Calculated properties

Crystal & Space group & System & Theory & Remark & Result & expt. \\
\hline
CdZnW2O8 & No. 3 & under +3% shear between [001] and [010] & DFT (PBE) & - & calculated lowest direct band-gap energy E_dir 2.937 eV & - \\
GaScN2 & No. 123 & - & PET-MAD-S 1.6 (machine-learned potential) & - & cell volume per atom 10.5 A^3/atom & - \\
Ag2CuSn & No. 31 & under +2.25% shear between [001] and [100] & DFT (PBEsol) & - & calculated bandgap energy 0.00 eV & - \\
Y2HfNb & Pmm2 & - & DFT-LDA & doubtful: it includes the strain energy of another functional's geometry & ΔH_f 0.26 eV atom⁻¹ & - \\
GeHfCSn & No. 156 & - & MACE-MPA-0 (machine-learned potential) & - & cell volume per atom 19.7 A^3/atom & - \\
CuAu-I ordered GaInAs2 & P-4m2 & +1% biaxial strain in the (001) plane, other dimensions held & DFT (PBEsol) & without LO-TO splitting & top zone-centre optical mode 229 cm-1 & - \\
Zr2Au & I4/mmm & - & r2SCAN meta-GGA & - & lowest optical phonon frequency at Γ (imaginary shown as negative) 86.21 cm-1 & - \\
Co7PtPd6 & No. 123 & - & PW91 & - & net spin moment 1.13 μB/atom & - \\
WMoSi4 & No. 3 & (010) biaxial strain, ε_∥ = +1.6%, ε_⊥ = 0 & DFT (PBEsol) & - & strain energy E_s 11.62 meV/atom; ⟨σ_∥⟩ (tension positive) 8.550 GPa & - \\
MoCrSi2 & No. 4 & - & r2SCAN meta-GGA & - & minimum first-shell coordination distance d_min of Cr 2.319 Å; maximum distance from Cr to its first-shell neighbors 2.935 Å & - \\
ZnSiN2 & P3m1 & - & DFT (PBEsol) & - & hole effective mass (harmonic mean over directions) 0.581 m_e; G_VRH 92.52 GPa; Young's modulus (Voigt–Reuss–Hill average) 237.3 GPa; stiffness matrix element C11 313.9 GPa; stiffness matrix element C12 123.7 GPa & - \\
Ba2SrZr3O9 & No. 65 & - & DFT (PBEsol) & - & CBM effective mass 0.48 m_e & - \\
ZrMoN2 & No. 164 & uniaxial [0001] strain of -2% & PET-OMat-S (machine-learned potential) & - & strain energy E_s 4.567 meV/atom; σ_uniaxial (tensile > 0) -6.391 GPa & - \\
ZrSe2 (zirconium diselenide) & No. 164 & at 3 GPa & DFT-LDA & - & bulk modulus B_0 58 GPa & - \\
SrCaTi2O6 & No. 63 & +2% equibiaxial strain in (001) & DFT (PBE) & - & cell volume per atom 12.2 A^3/atom & - \\
γ-CuI & F-43m & - & r2SCAN+D3(BJ) & - & calculated lowest direct band-gap energy E_dir 1.697 eV & band gap = 3.12 eV (zincblende, direct, T up to about 10 K) \\
Li2TaNbO6 & No. 148 & (0001) biaxial strain, ε_∥ = +3.6%, ε_⊥ = 0 & DFT-LDA & - & strain energy E_s 26.20 meV/atom; ⟨σ_∥⟩ (tension positive) 10.41 GPa & - \\
Ta2WPtSe8 & No. 156 & - & DFT (PBE) & doubtful: it includes the strain energy of another functional's geometry & ΔH_f -0.49 eV atom⁻¹ & - \\
TiMoN2 & No. 187 & - & r2SCAN meta-GGA & - & ΔH_f -1.07 eV atom⁻¹ & - \\
SrPbTi2O6 & No. 123 & +2.25% equibiaxial strain in (001) & DFT (PBEsol) & doubtful & CBM effective mass 0.64 m_e & - \\
AlCu & No. 74 & - & DFT (PBE) & - & calculated bandgap energy 0.00 eV & AlCu (C2/m): band gap = 0 eV (metallic, no gap) \\
SnTi2CGe2 & No. 156 & - & rev-vdW-DF2 & - & theoretical density 5.421 g/cc; average nearest-neighbor distance 2.327 Å; a-axis lattice constant 3.137 Å; c lattice constant 13.36 Å; mean first-shell distance at the Ti site 2.391 Å & - \\
SnSi6Ge7 & No. 146 & +0.8% equibiaxial strain in (0001) & GFN1-xTB (tight binding) & - & CBM effective mass 0.33 m_e & - \\
LaLiOS & No. 129 & - & DFT (PBEsol) & - & calculated lowest direct band-gap energy E_dir 3.068 eV & - \\
Ga3Sb2N & No. 9 & - & r2SCAN meta-GGA & doubtful & DOS within ~0.4 eV of E_F 0.041 states/eV per atom & - \\
Pb2ZrTiO6 (PZT 50/50) & No. 25 & initial structure: Pm & DFT (PBEsol) & - & calculated bandgap energy 2.26 eV & - \\
Ba2TiSnO6 & No. 225 & (001) biaxial strain, ε_∥ = +2.4%, ε_⊥ = 0 & rigid-ion Morse (force field) & - & strain energy E_s 15.80 meV/atom; ⟨σ_∥⟩ (tension positive) 7.357 GPa & - \\
CuCl2 & Pnnm & - & rev-vdW-DF2 & - & maximum distance from Cu to its first-shell neighbors 2.267 Å & - \\
K3TaNb2O9 & No. 8 & +2% equibiaxial strain in (100) & r2SCAN meta-GGA & - & CBM effective mass 0.46 m_e & - \\
GeSi5 & No. 156 & (0001) biaxial strain, ε_∥ = +2%, ε_⊥ = 0 & PET-OMAD-S (machine-learned potential) & - & strain energy E_s 10.20 meV/atom; ⟨σ_∥⟩ (tension positive) 3.896 GPa & - \\
NbPdSi2 & No. 51 & - & PET-OMat-S (machine-learned potential) & - & cell volume per atom 15.3 A^3/atom & - \\
FeAsS & P21/c & -0.75% biaxial strain in the (001) plane & DFT (PBEsol) & - & cell volume per atom 13.7 A^3/atom & unstrained FeAsS (P21/c): volume = 14.62 Å³/atom (diffraction) \\